PBEsol run on Ca2Pt3Zn (R-3m) (remark: without LO-TO splitting) finished: highest Γ-point phonon frequency = 250 cm-1
evGW@r2SCAN run on beta-MoSi2 (P6222) finished: calculated E_g^dir = 0.802 eV
HSE06 run on Ta₂Si (ditantalum silicide) (I4/mcm), (001) in-plane biaxial strain of +3%, no out-of-plane cell relaxation finished: lowest optical phonon frequency at Γ (imaginary shown as negative) = 105.9 cm-1
PBEsol run on LaSc3N4 (P4/mmm) (remark: without LO-TO splitting) finished: highest Γ-point phonon frequency = 594 cm-1
r2SCAN run on WMo₅ (C2/m) finished: mass density = 11.71 g/cm³, mean nearest-neighbour distance = 2.728 Å, a = 9.462 Å, b-axis length = 4.457 Å, lattice constant c = 5.469 Å, conventional-cell β = 125.3 degrees
optPBE-vdW run on PdSi₂P₃ (Imm2), lattice fixed to that of NiSi₂P₃ finished: calculated energy band gap = 0.00 eV
r2SCAN run on SnHfO3 (Pm-3m) finished: mean electronic dielectric constant ε_∞ = 6.855, directionally averaged long-wavelength refractive index = 2.618, double refraction (n_e − n_o) = 0.000
PET-MAD-S 1.6 (machine-learned potential) run on cubic antiperovskite Na₃OI finished: atomic volume = 20.3 Å^3/atom
r2SCAN+SOC run on In₄N₃P (P3m1) finished: atomic volume = 17.8 Å^3/atom
PBEsol run on Bi₄Se₃ (R3̄m) finished: atomic volume = 29.6 Å^3/atom [measured: volume = 30.08 Å³/atom (diffraction)]
WC run on NiPtCu8 (P4/m) finished: calculated energy band gap = 0.00 eV
PBEsol run on MgCd₃S₂Te₂ (Pm) finished: polycrystalline transverse sound velocity = 1.708 km/s, Debye temperature from elastic constants = 187.1 K
PET-OMat-S (machine-learned potential) run on Ge5SiN8 (F-43m), +0.75% biaxial strain in the (111) plane finished: atomic volume = 10.0 Å^3/atom
rVV10 run on RbTaSBr₄ (C2) finished: formation energy per atom = -1.43 eV/atom
AFQMC run on PbS (lead monosulfide) (P4/nmm) finished: atomization energy per atom = 3.636 eV/atom [measured: PbS (Fm-3m): cohesive energy = 137 kcal/mol]
PBEsol run on Al3BP3As (Pmm2), -1% biaxial strain in the (001) plane finished: energy relative to the unstrained structure = 1.808 meV/atom, mean in-plane stress σ_∥ (positive = tensile) = -1.560 GPa
PBEsol run on ZnNi₂AuN (P4/mmm), lattice fixed to that of MgNi₂AuN finished: calculated energy band gap = 0.00 eV
HSE06 run on WPt₂ (I4/mmm) finished: electronic DOS in a window of about ±0.2 eV centered on the Fermi energy = 0.199 states/eV per atom, ⟨v_F⟩ = 3.390 10⁵ m/s
r2SCAN+D3(BJ) run on Al₅Sn (Cmmm), lattice fixed to that of Al₅Ge finished: electronic DOS in a window of about ±0.2 eV centered on the Fermi energy = 0.370 states/eV per atom
PBEsol run on HgSb₂S₄ (C2/m) finished: Debye temperature from elastic constants = 176.1 K
PBEsol run on K₂MgSnTe₄ (I4̄2m) finished: effective mass of electrons = 0.32 m₀
PBEsol run on V₆InSb (Pm3̄) (remark: without LO-TO splitting) finished: highest Γ-point phonon frequency = 265 cm-1
SCAN+rVV10 run on Lu3NbO7 (Cmcm) (remark: doubtful: the cell isn't fully relaxed) finished: formation energy per atom = -3.66 eV/atom
PBEsol run on SrAg₂GaSn (Imm2) finished: bulk modulus B = 63 GPa